First-principles data

Formula, Symmetry, Case, experimental value, Method, Remark, Cell volume per atom [Å^3/atom]
TiCrRu₄Ir₂, Cmmm, -, -, rMS-RPBEl, -, 14
Al₂TeSe₄, I4/m, -, -, r²SCAN, -, 27
MgCd₃, Pm3̄m, -, MgCd3 (P63/mmc): volume 21.22 Å³/atom (diffraction), GGA-PBEsol, -, 21
wurtzite-derived Zn₂PN₃, -, -, -, r²SCAN, -, 10
Nb₄InSiC₂, P6̄m2, -, -, GGA-PBEsol, -, 15
Cd₂Pb₂P₃Sb, C2, -, -, HSE, -, 29
ZrReS4, Cm, -, -, HSE06+D3(BJ), -, 18
Zr₄SiGe₃, Pm, -, -, PET-MAD-S 1.6 (machine-learned potential), -, 19
BeCd2ZnSe4, R3m, -, -, GGA-PBEsol, -, 24
Sn₇Ge₆PbSi₂, Pm, -, -, LDA, -, 27
CdPSe₃, R3̄, -, -, LDA, -, 23
CdPbTe₂, R3̄m, -, -, GGA-PBEsol, -, 30
PtAl4Ge, P4/mmm, -, -, GGA-PBEsol, -, 18
hexagonal close-packed titanium, -, -, volume 17.66 Å³/atom (diffraction), HISS, -, 17
rutile niobium dioxide, P4₂/mnm, at 2.5 GPa, NbO2 (I41/a) at ambient pressure: volume 11.69 Å³/atom (diffraction), HSE, -, 12
Zr2CO, R-3m, +0.5% uniaxial strain along [0001], -, HSE, -, 13
Lu₂InGaN₄, Amm2, -, -, r²SCAN, -, 15
YNbO₄ (yttrium niobate), P2/c, -, YNbO4 (C2/c): volume 12.22 Å³/atom (diffraction), HSE, -, 12
Ni₅AlAs, P4/mmm, -, -, optB86b-vdW, -, 12
YHf2N3, P-3m1, +1% uniaxial strain along [0001], -, r²SCAN, -, 12
Ga2AlBAs4, I-42m, -, -, PBEsol+D3, -, 20
TaNb2Ru, F-43m, -, -, LDA, -, 16
PtPd3, P-6m2, -, -, SCAN, -, 15
B2 MnPd, -, -, volume 15.63 Å³/atom (diffraction), HISS, not the ground state, 16
NbMoAl₆, P4/mmm, -, -, r²SCAN, -, 15
In2Si2O7, C2/m, -, "volume 11.89 Å³/atom (300 K, diffraction)", LDA, -, 12
FeCo₂Ge, P4/mmm, -, -, GGA-PBEsol, -, 11
Be₂HgZnSe₄, P3m1, -, -, PET-OMat-S+D3(BJ) (machine-learned potential), -, 21
2H delafossite silver aluminum oxide, -, -, volume 11.09 Å³/atom (diffraction), AM05, -, 11
Sc2HfN3, Immm, -, -, GGA-PBEsol, -, 11
K₂AgSbO₄, I4̄, +2% biaxial strain in the (001) plane, -, HSE, -, 19
Au₂InSn₃, P4̄m2, -, -, SOGGA, -, 24